Calculations on Cu2PbBaSe2F2 [P4mm] with DFT-r2SCAN (remark: doubtful) yield a harmonic mean of the directional hole effective masses of 1.222 mₑ.
Calculations on ordered PbSe0.5Te0.5 [R-3m] with DFT-PBEsol yield a calculated VBM–CBM gap of 0.4 eV. Experimentally, PbSe0.5Te0.5 (alloy, Fm-3m) has a band gap of 0.3 eV (300 K, optical gap).
Calculations on HfSiO4 [I41/amd] (-0.5% uniaxial strain along [001]) with AM05 yield a mean atomic volume of 11 Å3/atom. Experiment gives unstrained HfSiO4 (I41/amd) a volume of 10.73 Å³/atom (diffraction).
Calculations on GaBr2I [C2/m] with vdW-DF (remark: doubtful) yield a harmonic mean of the directional hole effective masses of 1.945 mₑ.